DFT results

formula  symmetry  functional  remark  calculated band-gap energy [eV]  lab value
Br2 Cl14 Mg5 Rb6  I4mm, no. 107  evGW0  -  7.19  -
B6 O18 Pb1 Sr6 Zr1  R-3, no. 148  HSE  -  5.09  -
SnGe3O8  Immm  HSE  -  3.28  -
F1 Ga1 O4 S1  C2/c, no. 15  HSE  -  6.65  -
Sr5(AsO4)3Cl apatite  -  HSE  -  5.96  -
BeB12H10  C2/c  HSE  -  5.49  -
double perovskite calcium magnesium tungstate  -  HSE  -  4.87  -
Ca10(O2)(PO4)6  P1  HSE  -  4.87  -
Mn2 Nd2 O7  Fd-3m, no. 227  HSE  4f levels left out  2.29  -
Ba4 Na1 S4 Si1  I-4, no. 82  r²SCANh  -  2.01  -
Al1 Bi1 Ge1 O6  P312, no. 149  HSE  -  1.39  -
Ba7 Bi3 Cs1 Se3  R3, no. 146  HSE  -  1.52  -
DyY2In3O9  P63cm  HSE  4f levels left out  3.58  -
Hf15 O48 Sr16 Th1  P-1, no. 2  r²SCAN0  -  6.85  -
Cr3 Hf1 In2 Se16 Ti2 Tl4  P-1, no. 2  r²SCAN  -  0.00  -
Ca1 Hf6 Li18 Mg2 N24 Zr6  C2/m, no. 12  HSE  -  2.04  -
La1 Ni2 Si2 Ta1  P63/mmc, no. 194  r²SCAN  -  0.00  -
As4 Be2 Si1 Sn1  Pc, no. 7  HSE  -  1.01  -
Hg1 Mg4 O48 P16 V3  P-1, no. 2  r²SCAN+U  -  1.48  -
ScTaGe  Pnma  r²SCAN  -  0.00  -
Ca5 Pd2  C2/c, no. 15  r²SCAN  -  0.00  -
Sb7Te  R-3m  r²SCAN+rVV10  -  0.00  -
alpha-PbO2-type stannic oxide  Pbcn, no. 60  G0W0 with spin-orbit coupling  -  3.70  SnO2 (Pbcn): band gap 3.74 eV (film, optical transmission)
Al2 Hf2 O7  Fd-3m, no. 227  DD-r²SCANH with spin-orbit coupling  -  5.65  -